Simulation summary

1. monoclinic Be2H6Mg in P21/c: HSE06 theoretical Eg^dir 5.06 eV
2. orthorhombic Fe2GaO6Rb3 in P2221: HSE06 theoretical Eg^dir 4.66 eV
3. orthorhombic K2O2SeTi in Cmcm: HSE06 theoretical Eg^dir 3.29 eV
4. monoclinic O5VZn3 in P21: r2SCAN+U theoretical Eg^dir 0.80 eV
5. tetragonal Ag2GeHg2O5 in P-4: r2SCAN+rVV10 theoretical Eg^dir 0.16 eV
6. Al2Ge2O7 in P2/m: HSE06 theoretical Eg^dir 4.51 eV
7. tetragonal AIS: HSE06 theoretical Eg^dir 1.48 eV [measured: band gap = 1.87 eV (300 K)]
8. monoclinic FeMn2Na3O10Sc3Zn in Cm: HSE06 theoretical Eg^dir 1.61 eV